Calculated properties

Q: What does a Pourbaix diagram (r2SCAN, with tabulated energies of ions and oxides) give for Ba2CuMoO6 (I4/mmm) (pH: 7)?
A: The driving force to decompose in water at pH 7 and 1.23 V is 0.22 eV per atom, the share of its atoms other than O and H that dissolve or leave as gas at pH 7 and 1.23 V is 75 % and the volume of the solids with oxygen that it turns into at pH 7 and 1.23 V, over its own is 0.2.

Q: What does HSE06+D3 give for Mn4AsBr5 (C2/m, #12)?
A: The calculated band gap is 2.59 eV.

Task: estimate the r2SCAN+rVV10 result for HfSe2O6 (P-3, #147).
Answer: volume 14.9 Å³/atom

Q: What does r²SCAN give for PtPd5Ba5 (Amm2, #38)?
A: The density is 7.33 g/cm³, the energy above competing phases is 44 meV/atom, the cohesive energy is 3.92 eV/atom and the states at Fermi level is 0.18 per eV per atom.